Calculated properties

the hafnium zirconium carbide HfZrC2 (P4/mmm) was studied in PET-OMAD-S (machine-learned potential) (remark: without LO-TO splitting), where its ω_max(Γ) equals 548 cm^-1.
Within PET-MAD-S 1.6 (machine-learned potential), HgSnZn2Te4 (C2/m) (remark: without LO-TO splitting) is found to have an ω_max(Γ) of 143 cm^-1.
zinc blende gallium nitride (under biaxial strain of +2.4% in the (110) plane) was studied in PBEsol+D3(BJ) (remark: without LO-TO splitting), where its ω_max(Γ) equals 531 cm^-1. Experiment gives unstrained GaN (F-43m) a highest zone-centre phonon of 552 cm⁻¹.
Th3P4-type hafnium(IV) nitride (+3% strain along the [110] axis, no transverse cell relaxation) was studied in HSE06 hybrid DFT (remark: without LO-TO splitting), where its ω_max(Γ) equals 699 cm^-1.
the hafnium aluminum silicide HfAlSi (P3212) was studied in DFT (PBEsol) (remark: without LO-TO splitting), where its ω_max(Γ) equals 323 cm^-1.
Within r2SCAN meta-GGA, Hg4Se3Te (Pmm2) (remark: without LO-TO splitting) is found to have an ω_max(Γ) of 166 cm^-1.
C2Cl4S2 (P21/c) was studied in HSE06+D3(BJ) (remark: without LO-TO splitting), where its ω_max(Γ) equals 886 cm^-1.
γ′-TiCo3 (under biaxial strain of +2.4% in the (110) plane, other dimensions fixed) was studied in PET-OMat-S (machine-learned potential) (remark: without LO-TO splitting), where its ω_max(Γ) equals 259 cm^-1.
Within HSE12s+SOC, cubic BaMoO3 (ε_[111] = -1%, uniaxial) (remark: without LO-TO splitting) is found to have an ω_max(Γ) of 557 cm^-1.
LaAuGa6 intermetallic (P4/mmm) (under biaxial strain of +2% in the (100) plane) was studied in HSE06 hybrid DFT (remark: without LO-TO splitting), where its ω_max(Γ) equals 247 cm^-1.
Within HSE06 hybrid DFT, SrPd2As2 (I4/mmm) (on the lattice of SrCo2As2) (remark: doubtful: it relaxed to a cell whose proportions differ from the given one's by over 8%; without LO-TO splitting) is found to have an ω_max(Γ) of 279 cm^-1.
TiRuAl2 intermetallic (P-6m2) was studied in BEEF-vdW (remark: without LO-TO splitting), where its ω_max(Γ) equals 350 cm^-1.
Pt2Cu3 intermetallic (R-3m) (under biaxial strain of +2.4% in the (0001) plane) was studied in MEAM (force field) (remark: without LO-TO splitting), where its ω_max(Γ) equals 202 cm^-1.
Cs2NaInH6 (Fm-3m) (at 1.5 GPa) was studied in DFT (PBEsol) (remark: without LO-TO splitting), where its ω_max(Γ) equals 1376 cm^-1.
Within HISS, Sr6AsN (C2/m) (remark: without LO-TO splitting) is found to have an ω_max(Γ) of 274 cm^-1.
the lanthanum bismuth aluminum oxide LaBiAl2O6 (R3) (under biaxial strain of +3% in the (0001) plane, other dimensions fixed) was studied in r2SCAN meta-GGA (remark: without LO-TO splitting), where its ω_max(Γ) equals 691 cm^-1.
Within DFT (PBEsol), the potassium barium molybdenum oxide K2BaMo2O8 (R-3m) (ε_[1-100] = +1%, uniaxial) (remark: without LO-TO splitting) is found to have an ω_max(Γ) of 907 cm^-1.
the strontium silver phosphide SrAg4P2 (R-3m) was studied in DFT (PBEsol) (remark: without LO-TO splitting), where its ω_max(Γ) equals 236 cm^-1.
SnTiS2Se2 (P3m1) (P = 8 GPa) was studied in rVV10 (remark: without LO-TO splitting), where its ω_max(Γ) equals 352 cm^-1.
Within r2SCAN meta-GGA, the rubidium yttrium thallium telluride RbY2TlTe4 (P-6m2) (remark: without LO-TO splitting) is found to have an ω_max(Γ) of 192 cm^-1.
the copper nickel germanide CuNiGe4 (R-3m) was studied in HISS (remark: doubtful: it relaxed to a cell whose proportions differ from the given one's by over 8%; without LO-TO splitting), where its ω_max(Γ) equals 232 cm^-1.
Within r2SCAN meta-GGA, Li2TiF6 (P-31m) (+1.12% shear strain between [0001] and [1-100]) (remark: without LO-TO splitting) is found to have an ω_max(Γ) of 605 cm^-1.
MoCu (Pmma) was studied in r2SCAN meta-GGA (remark: without LO-TO splitting), where its ω_max(Γ) equals 256 cm^-1.
HfVCN (Pmn21) was studied in DFT (PBEsol) (remark: without LO-TO splitting), where its ω_max(Γ) equals 779 cm^-1.